DFT results

B2 AuZn by PBE+D4 => mean atomic volume 16 A^3/atom [measured: volume 16.23 Å³/atom (diffraction)]
SnSi4CGe4 (R3m), at 3 GPa by PET-OMat-S (machine-learned potential) => mean atomic volume 20 A^3/atom
orthorhombic ordered Hf0.25Zr0.5Ti0.25Si (#25), at 4 GPa by DFT (LDA) => mean atomic volume 16 A^3/atom
L12 Co3Pt, at 10 GPa by SevenNet-l3i5 (machine-learned potential) => mean atomic volume 12 A^3/atom
orthorhombic HfPtSi4 (#38) by DFT-PBEsol => mean atomic volume 15 A^3/atom
InAl3AsBi3 (Cm), +2.4% biaxial strain in the (001) plane by DFT-r2SCAN => mean atomic volume 32 A^3/atom
cubic ordered Mg0.5Zn0.5Sc2O4 (#216) by DFT-r2SCAN => mean atomic volume 12 A^3/atom
wurtzite aluminum nitride (#186), +1% uniaxial strain along [0001] by PBE+D2 => mean atomic volume 11 A^3/atom [measured: unstrained AlN (P63mc): volume 10.43 Å³/atom (diffraction)]
rhombohedral BaPbF4 (#166) by SevenNet-l3i5 (machine-learned potential) => mean atomic volume 19 A^3/atom
trigonal NiCoS2 (#164) by DFT-PBEsol => mean atomic volume 12 A^3/atom
TiSn2S3Se3 (P3m1), -1.5% biaxial strain in the (0001) plane by PET-OMat-S+D3(BJ) (machine-learned potential) => mean atomic volume 22 A^3/atom
rhombohedral TlAlSSe (#160), +1.5% biaxial strain in the (0001) plane by PET-OMat-S (machine-learned potential) => mean atomic volume 23 A^3/atom
hexagonal Hf3Ni3GeSi2 (#189), at 12 GPa by DFT-PBEsol => mean atomic volume 14 A^3/atom
tetragonal LuV4Al8 (#139) by DFT-PBE => mean atomic volume 16 A^3/atom
tetragonal ordered ZnS0.5Se0.5 (#115), +1.5% biaxial strain in the (110) plane by PBE+D3(BJ) => mean atomic volume 21 A^3/atom
trigonal PbZnSSe (#156) by DFT-PBE => mean atomic volume 29 A^3/atom
tetragonal PbTiO2Te (#123) by DFT-PBEsol => mean atomic volume 18 A^3/atom
fcc nickel by SCAN => mean atomic volume 10 A^3/atom [measured: volume 10.94 Å³/atom (diffraction)]
rhombohedral CaCdFe4O8 (#160) by PET-OMat-S (machine-learned potential) => mean atomic volume 12 A^3/atom
monoclinic chromium(II) fluoride (#14) by PBE+D3(BJ) => mean atomic volume 13 A^3/atom [measured: volume 12.96 Å³/atom (diffraction)]
trigonal CaCdZnO3 (#156), -1.5% biaxial strain in the (0001) plane by SevenNet-l3i5 (machine-learned potential) => mean atomic volume 16 A^3/atom
hexagonal ordered Ge1.5Sn1.5N4 (#174) by PET-OMAD-S (machine-learned potential) => mean atomic volume 14 A^3/atom
rhombohedral TiTaCo8Cu2 (#160) by DFT-PBEsol => mean atomic volume 11 A^3/atom
monoclinic ordered In0.5Ga0.5As (#8), -2.4% uniaxial strain along [100] by DFT-PBE => mean atomic volume 26 A^3/atom
WAlN2 (P3m1), +2.4% biaxial strain in the (0001) plane by AM05 => mean atomic volume 11 A^3/atom
monoclinic ordered Sn0.125Si0.875C (#6) by GFN1-xTB (tight binding) => mean atomic volume 12 A^3/atom
monoclinic PtPdSe3S (#4), -3% uniaxial strain along [010] by rev-vdW-DF2 => mean atomic volume 22 A^3/atom
hexagonal ordered In0.5Ga0.5S0.5Se0.5 (#187) by DFT (LDA) => mean atomic volume 24 A^3/atom
rhombohedral magnesium germanium nitride (#160) by MACE-MPA-0+D3(BJ) (machine-learned potential) => mean atomic volume 12 A^3/atom
hexagonal manganese antimonide by optB88-vdW => mean atomic volume 20 A^3/atom [measured: volume 21.26 Å³/atom (diffraction)]
hexagonal SnSSe (#186) by optB88-vdW => mean atomic volume 25 A^3/atom
monoclinic ordered W0.125Mo0.875 (#10), -2.4% biaxial strain in the (100) plane by DFT (LDA) => mean atomic volume 15 A^3/atom